DFT results

Calculations on Si3As4 [P6_3/m, No. 176] with PBE yield a volume per atom of 25.6 Å^3/atom.

Calculations on anatase TiO2 [I4_1/amd, No. 141] ((001)-plane biaxial strain: +3%) with PBEsol yield a volume per atom of 11.6 Å^3/atom. Experiment gives unstrained TiO2 (I41/amd) a volume of 11.36 Å³/atom (diffraction).

With WC, we obtain for B2 RhTi a volume per atom of 14.6 Å^3/atom. Experiment gives RhTi (P4/mmm) a volume of 14.60 Å³/atom (diffraction).

With PET-OMAD-S (machine-learned potential), we obtain for Cd2PbSeTe2 [Imm2, No. 44] a volume per atom of 35.6 Å^3/atom.

With PET-OMat-S (machine-learned potential), we obtain for W4Mo3N7 [P-6m2] (P-6m2 order with 7% unlike pairs) a volume per atom of 10.3 Å^3/atom.

With PBE, we obtain for antiperovskite SnSc3C a volume per atom of 18.7 Å^3/atom.

Calculations on CsSbI4 [Cmmm, No. 65] with PBEsol yield a volume per atom of 52.8 Å^3/atom.

Calculations on Mo3NbN4 [C2/m, No. 12] with PET-OMAD-S (machine-learned potential) yield a volume per atom of 10.0 Å^3/atom.

With PBEsol, we obtain for Ag3Cu2NiSn2 [Pmm2] a volume per atom of 15.8 Å^3/atom.

Calculations on Sn2HgPb2Te5 [P4mm, No. 99] (2 GPa) with r2SCAN yield a volume per atom of 30.5 Å^3/atom.

Calculations on beta-PbO2 [P4_2/mnm, No. 136] (-2% strain applied along the [001] axis) with PW91 yield a volume per atom of 15.3 Å^3/atom. In experiments on unstrained PbO2 (P42/mnm), the volume is 13.88 Å³/atom (diffraction).

With PBE, we obtain for ordered Hg0.5Zn0.5O [P3m1, No. 156] a volume per atom of 14.9 Å^3/atom.

With PBE+D3(BJ), we obtain for SrI2 [Fm-3m] (+1.5% biaxial strain in the (001) plane) a volume per atom of 42.8 Å^3/atom. When unstrained SrI2 (Pbca) is measured, the volume is 41.45 Å³/atom (diffraction).

Calculations on In5C3N [P63mc] with PET-OMat-S (machine-learned potential) yield a volume per atom of 17.2 Å^3/atom.

Calculations on FeCo [P2_1/m, No. 11] with PBEsol yield a volume per atom of 11.0 Å^3/atom. In experiments on FeCo (Pm-3m), the volume is 11.66 Å³/atom (diffraction).

With PBE, we obtain for PbSiGe2 [P3m1] (at 6 GPa) a volume per atom of 24.6 Å^3/atom.